Calculated properties

Calculations on WCo2Al (space group Fm-3m) (on the lattice of TaCo2Al) with TM yield a density of states within about 0.2 eV of the Fermi level of 0.553 states/eV per atom, a mean Fermi velocity of 3.328 10⁵ m/s, a spin polarisation near the Fermi level of 68.73 % and a largest spin moment on one atom of 1.273 μB.
Calculations on SnGeTe3 (space group #162) with LDA+SOC yield a density of states within about 0.2 eV of the Fermi level of 0.411 states/eV per atom.
With rev-vdW-DF2, we obtain for PdCd (space group Pm-3m) a density of states within about 0.2 eV of the Fermi level of 0.410 states/eV per atom.
With PET-OMat-S (machine-learned potential), we obtain for Pd9AuSn2 (space group P4/mmm) a lowest optical phonon at the zone centre (negative if imaginary) of 56.77 cm⁻¹.
With PET-OMAD-S (machine-learned potential), we obtain for Nb8Pb intermetallic (space group #139) an elastic constant C44 of 35.96 GPa, a Poisson's ratio (Hill average) of 0.395, a longitudinal speed of sound in a polycrystal of 4.399 km/s, a transverse speed of sound in a polycrystal of 1.833 km/s and an elastic Debye temperature of 234.3 K.
With PET-OMat-S+D3(BJ) (machine-learned potential), we obtain for calcium lanthanum indium sulfide (Ca2LaInS4) (space group #74) (Imma order with 46% unlike pairs) a volume of 24.6 Å³ per atom.
Calculations on LaHI2 (space group #194) with PET-OMat-S+D3(BJ) (machine-learned potential) yield an energy of formation of -1.58 eV per atom.
Calculations on C28H12F4N4O2S2 (space group #2) (at 3 GPa) with r2SCAN+D3(BJ) (remark: doubtful: the cell isn't fully relaxed) yield a hole mass (harmonic mean over directions) of 0.950 m_e.
Calculations on tantalum iridium ruthenium carbide (Ta2Ir5RuC4) (space group #139) with MACE-MPA-0 (machine-learned potential) yield a lowest optical phonon at the zone centre (negative if imaginary) of -249.5 cm⁻¹.
Calculations on Ge6Se5Te (space group C2/m) (-1% biaxial strain in the (010) plane) with MACE-MPA-0 (machine-learned potential) yield a volume of 23.5 Å³ per atom.
Calculations on hexagonal gadolinium sesquioxide (space group #164) (+3.6% shear strain between [11-20] and [1-100]) with DFT (PBEsol) yield a largest spin moment on one atom of 6.778 μB, an energy relative to the unstrained cell of 2.795 meV/atom and a shear stress of 1.826 GPa.
Calculations on Ta4Co3Ni intermetallic (space group #38) with r2SCAN meta-GGA yield a lowest optical phonon at the zone centre (negative if imaginary) of -26.35 cm⁻¹.
Calculations on hafnium zinc silicide (Hf2Zn3Si) (space group #69) with SCAN+rVV10 yield a density of states within about 0.4 eV of the Fermi level of 0.298 states/eV per atom.
Experiment gives CdS (F-43m) at ambient pressure a volume of 24.81 Å³/atom (diffraction). With PET-MAD-S 1.6 (machine-learned potential), we obtain for CdS (cadmium monosulfide) (space group #160) (at 6 GPa) a volume of 23.3 Å³ per atom.
Calculations on In2Tl2Al3Sb7 (space group R3m) with r2SCAN meta-GGA yield a lattice constant a of 4.542 Å, a lattice constant c of 78.22 Å, a density of 5.601 g/cm³ and a mean distance to the nearest neighbour of 2.756 Å.
When ZnS (F-43m) is measured, the band gap is 3.7 eV (295 K, optical transmission). Calculations on ZnS (zinc monosulfide) (space group #186) with DFT (PBEsol) yield a calculated smallest direct gap of 2.095 eV.